Simulation summary

monoclinic SnPtSe$_4$ (tin platinum selenide) (space group P2/m, monoclinic), -0.5% equibiaxial strain in (100)
functional: r2SCAN+D3(BJ)
energy relative to the unstrained cell: 0.567 meV/atom
mean in-plane stress, positive in tension: -0.757 GPa

HfSi5N8 (space group I-4)
functional: GFN1-xTB (tight binding)
electron effective mass: 4.35 electron masses

tetragonal CaPbS$_2$ (calcium lead sulfide) (space group P4/mmm, tetragonal)
functional: revPBE
calculated band gap: 0.90 eV

WSTe (space group R3m), +1% biaxial strain in the (0001) plane, other dimensions held
functional: PET-OMat-S+D3(BJ) (machine-learned potential)
remark: without LO-TO splitting
highest zone-center phonon: 392 cm⁻¹

tetragonal ditantalum silicide (space group I4/mcm, tetragonal), +0.5% equibiaxial strain in (001)
functional: PBEsol
lattice constant a: 6.174 Å
lattice constant c: 5.024 Å
density: 13.53 g/cm³
mean distance to the nearest neighbour: 2.591 Å
shortest distance from Si to its first shell of neighbours: 2.512 Å
longest distance from Si to its first shell of neighbours: 2.630 Å
observed: unstrained Ta2Si (I4/mcm): density = 13.54 g/cm³ (X-ray); unstrained Ta2Si (tetragonal, I4/mcm): a = 6.157 Å

tantalum dioxide, two-dimensional structure
functional: PBEsol
lowest optical phonon at the zone centre (negative if imaginary): 341.6 cm⁻¹

Na2ZnGeO4 (space group P-3m1)
functional: PET-OMat-S (machine-learned potential)
volume: 13.9 Å³ per atom
observed: Na2ZnGeO4 (Pc): volume = 13.26 Å³/atom (diffraction)

trigonal platinum(IV) sulfide (space group P$\bar{3}$m1, trigonal)
functional: r2SCAN+rVV10
remark: doubtful: it relaxed to a cell whose proportions differ from the given one's by over 8%; without LO-TO splitting
highest zone-center phonon: 344 cm⁻¹
observed: PtS2 (P-3m1): highest zone-centre phonon = 343 cm⁻¹ (film, Raman)

monoclinic ordered Sc$_{0.6}$In$_{0.2}$Al$_{0.2}$N (space group Cm, monoclinic), +1.2% equibiaxial strain in (100)
functional: PBEsol
electron effective mass: 0.46 electron masses

trigonal GeSi$_3$C$_3$Sn (space group P3m1, trigonal), at p = 3 GPa
functional: rev-vdW-DF2
density of states within about 0.2 eV of the Fermi level: 0.226 states/eV per atom

orthorhombic ZnFeNiO$_4$ (zinc iron nickel oxide) (space group Imma, orthorhombic), +1% equibiaxial strain in (100)
functional: HSEsol
magnetic moment: 0.00 μB per atom

PbSiGe (space group Cm)
functional: PBE
density: 6.059 g/cm³
mean distance to the nearest neighbour: 2.527 Å
lattice constant a: 14.16 Å
lattice constant b: 4.274 Å
lattice constant c: 6.161 Å
β of the conventional cell: 115.2 °

trigonal ZrSiGe$_2$ (space group P3m1, trigonal)
functional: PBE
volume: 25.4 Å³ per atom

hexagonal InAlO$_3$ (indium aluminum oxide) (space group P6$_3$/mmc, hexagonal), +1% uniaxial deformation along [0001], cell otherwise fixed
functional: PBE
calculated band gap: 2.31 eV

monoclinic ordered Ge$_{0.25}$Si$_{0.75}$O$_2$ (space group C2, monoclinic), +2% equibiaxial strain in (001)
functional: r2SCAN
electron effective mass: 0.59 electron masses

MgZnAsF (space group P3m1)
functional: PBEsol
electron effective mass: 0.22 electron masses

NbWMo2S8 (space group P-6m2), at 0.5 GPa
functional: PBE+D3(BJ)
density of states within about 0.4 eV of the Fermi level: 0.187 states/eV per atom

rhombohedral MnCoFe$_6$ intermetallic (space group R$\bar{3}$m, rhombohedral)
functional: MEAM (force field)
shear modulus (Hill average): 81.60 GPa
Young's modulus (Hill average): 211.5 GPa
elastic constant C11: 310.4 GPa
elastic constant C12: 117.4 GPa
elastic constant C13: 89.30 GPa
elastic constant C33: 342.1 GPa

rock-salt GeC (space group Fm-3m)
functional: r2SCAN
density: 6.862 g/cm³
mean distance to the nearest neighbour: 2.172 Å
lattice constant a: 4.343 Å
shortest distance from Ge to another atom: 2.172 Å

rhombohedral PtCu$_6$ intermetallic (space group R$\bar{3}$m, rhombohedral)
functional: EAM (force field)
lowest optical phonon at the zone centre (negative if imaginary): 36.76 cm⁻¹

As2O3 (space group P42/mcm)
functional: rSCAN
remark: doubtful
density of states within about 0.2 eV of the Fermi level: 0.089 states/eV per atom

Mg4TiSnO8 (space group P2/m)
functional: MACE-MPA-0+D3(BJ) (machine-learned potential)
bulk modulus: 149 GPa

monoclinic Sn$_3$S$_5$Se (space group Cm, monoclinic)
functional: PET-OMat-S+D3(BJ) (machine-learned potential)
shear modulus (Hill average): 19.43 GPa
Young's modulus (Hill average): 49.14 GPa
Poisson's ratio (Hill average): 0.265

orthorhombic TiTaO$_4$ (titanium tantalum oxide) (space group Cmmm, orthorhombic)
functional: WC
volume: 11.1 Å³ per atom